Calculated properties

rev-vdW-DF2 run on LiGaSeS in I212121 finished: lowest zone-centre optic mode frequency (negative when imaginary) = 77.81 cm-1
r²SCAN run on Ga3Al2Bi3Sb2 in C2, +2.4% (001) biaxial strain finished: lowest zone-centre optic mode frequency (negative when imaginary) = 55.20 cm-1
r²SCAN run on KIrS2 in R3m, +3% strain along the [0001] axis, no transverse cell relaxation finished: lowest zone-centre optic mode frequency (negative when imaginary) = 95.47 cm-1
GGA-PBEsol run on Ca3SnF2 in Cmcm finished: lowest zone-centre optic mode frequency (negative when imaginary) = 47.52 cm-1
HSE run on ZrCuIn in P63mc finished: lowest zone-centre optic mode frequency (negative when imaginary) = 104.4 cm-1
PET-OMat-S+D3(BJ) (machine-learned potential) run on Y2H2SeS3 in Pm, under uniaxial strain of +1.5% in the [010] direction finished: lowest zone-centre optic mode frequency (negative when imaginary) = 56.01 cm-1
GGA-PBEsol run on wurtzite cadmium sulfide in P63mc, under uniaxial strain of +2% in the [0001] direction finished: lowest zone-centre optic mode frequency (negative when imaginary) = 43.01 cm-1, directionally averaged lattice thermal conductivity κL at 300 K = 14.96 W/(m K), κL (⊥ c, 300 K) = 14.23 W/(m K), c-axis component of the lattice thermal conductivity tensor at 300 K = 16.41 W/(m K), isotropic average of the lattice thermal conductivity tensor at 300 K in the absence of isotopic disorder = 15.72 W/(m K) [observed: unstrained CdS (P63mc): thermal conductivity 0.16 W/(cm K) (283 K); unstrained CdS (greenockite, P63mc): thermal conductivity 14 W/(m K) (in the basal plane); unstrained CdS (wurtzite, P63mc): thermal conductivity 0.2 W/(cm K) (along c)]
r²SCAN run on CdZnSSe in Cm finished: lowest zone-centre optic mode frequency (negative when imaginary) = 34.06 cm-1, average ε∞ = 5.948, n_avg (long-wavelength limit, mean over directions) = 2.439
MACE-MPA-0 (machine-learned potential) run on Rh2CuAl in Fm-3m finished: lowest zone-centre optic mode frequency (negative when imaginary) = 163.7 cm-1
HISS run on MgLiCuZn in F-43m finished: lowest zone-centre optic mode frequency (negative when imaginary) = 91.24 cm-1
GGA-PBEsol run on AuCuS in Cmcm finished: lowest zone-centre optic mode frequency (negative when imaginary) = 51.14 cm-1
GGA-PBEsol run on sodium selenate (Na2SeO4) in I-42m finished: lowest zone-centre optic mode frequency (negative when imaginary) = 93.90 cm-1, average ε∞ = 2.149, n_avg (long-wavelength limit, mean over directions) = 1.466, birefringence Δn (ne − no) = 0.007 [observed: Na2SeO4 (Fddd): refractive index 1.52 (powder, at 589 nm, middle principal value, grain immersion)]